Computed values

Co₄IrNi₂ [Cm], sheared by +5.4% between the [100] and [010] axes / PET-OMat-S (machine-learned potential) / strain energy E_s: 8.111 meV atom⁻¹ / shear component of the stress tensor: 4.181 GPa
rocksalt CGe [Fm3̄m], (001) biaxial strain, ε = +3% / LAK / D(E) averaged from about 0.2 eV below to about 0.2 eV above E_F: 0.408 states/eV per atom / average electron speed at the Fermi level: 6.759 10⁵ m/s / strain energy E_s: 15.38 meV atom⁻¹ / avg. in-plane stress (+ = tension): 8.260 GPa
ordered Ga₁.₅Al₀.₅O₃ [Cm] / HSE / calculated band gap: 4.6 eV [experiment: Ga1.5Al0.5O3 (alloy, monoclinic beta, C2/m): band gap = 5.15 eV (film, XPS energy loss onset)]
HfO₄Si [F4̄3m], (001) biaxial strain, ε = +2% / GGA-PBE (remark: without LO-TO splitting) / highest optical phonon frequency at Γ: 1041 cm⁻¹ [experiment: unstrained HfO4Si (I41/amd): highest zone-centre phonon = 1018 cm⁻¹ (Raman spectroscopy)]
MgSnSb2 [R3m], on the lattice of MgSnBi2 / LDA+SOC (remark: doubtful) / D(E) averaged from about 0.2 eV below to about 0.2 eV above E_F: 0.198 states/eV per atom
rutile SnO2 [P42/mnm] / HSE06@PBE / calculated smallest direct gap: 2.338 eV [experiment: band gap = 3.5 eV (rutile)]
CSi₁₁ [C222] / DFT-LDA (remark: doubtful: it includes the strain energy of another functional's geometry) / formation enthalpy: 0.4 eV per atom
ordered In₀.₇₅Ga₀.₂₅Te [I422], -2.4% strain along [001], no Poisson relaxation / GGA-PBEsol / mean nearest-neighbor separation: 2.972 Å / shortest Ga–neighbor distance in the first coordination shell: 3.426 Å / longest center-to-vertex distance in the Ga coordination polyhedron: 3.428 Å
vacancy-ordered double perovskite Cs₂I₆Pt / GGA-PBEsol / atomic volume: 40 A^3/atom [experiment: volume = 40.73 Å³/atom (diffraction)]
O₅SnW [Pmn2₁], (001)-plane biaxial strain: -3%, cell clamped out of plane / GGA-PBE / electron band mass: 0.50 mₑ
LuO₄Ta [P4̄m2] / PBE0@PBE / calculated smallest direct gap: 5.917 eV
BaHf₂O₆Sr [P4/mmm], P = 9 GPa / r²SCAN / electron band mass: 0.47 mₑ
Na6LiAgS4 [C2/m], +1% biaxial strain in the (010) plane / HSE06@PBE / calculated smallest direct gap: 3.529 eV
Ag₂AlCu [I4̄m2] / PET-MAD-S 1.6 (machine-learned potential) (remark: without LO-TO splitting) / highest optical phonon frequency at Γ: 229 cm⁻¹
InTe [P6₃/mmc] / GGA-PBE (remark: doubtful) / average electron speed at the Fermi level: 6.967 10⁵ m/s / total energy with respect to the NaCl-type structure: 15.61 meV atom⁻¹
Hf₃MoN₄ [Cmmm] / PW91 / D(E) averaged from about 0.2 eV below to about 0.2 eV above E_F: 0.272 states/eV per atom
ordered Al₀.₇₅In₀.₂₅ [I4/mmm], (001) biaxial strain, ε = -1% / PET-OMat-S (machine-learned potential) / softest optical mode frequency at q = 0 (negative if unstable): 112.5 cm⁻¹
CNV₂ [R3̄m], fixed Ti₂CN cell / DFT-LDA / D(E) averaged from about 0.2 eV below to about 0.2 eV above E_F: 0.610 states/eV per atom / average electron speed at the Fermi level: 3.270 10⁵ m/s
rock-salt SnP [Fm-3m] / PET-OMat-S (machine-learned potential) / atomic volume: 22 A^3/atom
V2WTa2C5 [R-3m] / MACE-MPA-0 (machine-learned potential) / formation enthalpy: -0.4 eV per atom
MgN₂Sn [Ima2] / PET-OMat-S (machine-learned potential) / softest optical mode frequency at q = 0 (negative if unstable): -202.5 cm⁻¹
HfS₂ [Fd3̄m] / PET-MAD-S 1.6 (machine-learned potential) / longitudinal sound velocity v_l (polycrystalline): 3.902 km s⁻¹ / polycrystalline transverse sound velocity: 2.300 km s⁻¹ / Θ_D (elastic): 266.3 K
F₃In [R3̄c] / PET-OMat-S (machine-learned potential) / atomic volume: 16 A^3/atom [experiment: volume = 15.19 Å³/atom (diffraction)]
PtS₄Zr [P2/m] / GGA-PBE / harmonic mean of the directional hole effective masses: 0.561 mₑ
ordered Sn₀.₂₅Ge₀.₃₇₅Si₀.₃₇₅ [Cm], +0.5% strain applied along the [100] axis / GFN1-xTB (tight binding) / atomic volume: 25 A^3/atom
LiBiO3 [R-3c] / MACE-MPA-0 (machine-learned potential) (remark: without LO-TO splitting) / highest optical phonon frequency at Γ: 635 cm⁻¹
Sr3ScVO6 [C2/c] / PBE+U / atomic volume: 14 A^3/atom
GeHfO₄ [P2₁/c] / LAK / harmonic mean of the directional hole effective masses: 1.855 mₑ
La₂O₆ScTi [P4/mmm], P = 3 GPa / GGA-PBE / a: 5.645 Å / lattice parameter c: 3.998 Å / crystal density: 6.081 g cm⁻³ / mean nearest-neighbor separation: 2.139 Å / shortest O–neighbor distance in the first coordination shell: 1.949 Å / longest center-to-vertex distance in the O coordination polyhedron: 2.043 Å
Ga3TeSe2 [Cm], -1.2% biaxial strain in the (001) plane / PBE+D3(BJ) / longest center-to-vertex distance in the Ga coordination polyhedron: 2.671 Å / lattice strain Δd/d_0 of the (001) planes: 0.437 %
orthorhombic CaO₃Ti, -0.5% strain applied along the [001] axis / GGA-PBEsol / atomic volume: 11 A^3/atom [experiment: unstrained CaO3Ti (Pnma): volume = 11.18 Å³/atom (diffraction)]
Tl2InGaSe4 [I-42m], +4.5% uniaxial strain along [001], other dimensions held / GGA-PBE (remark: doubtful) / mean clamped-ion dielectric constant: 8.733 / directionally averaged long-wavelength refractive index: 2.955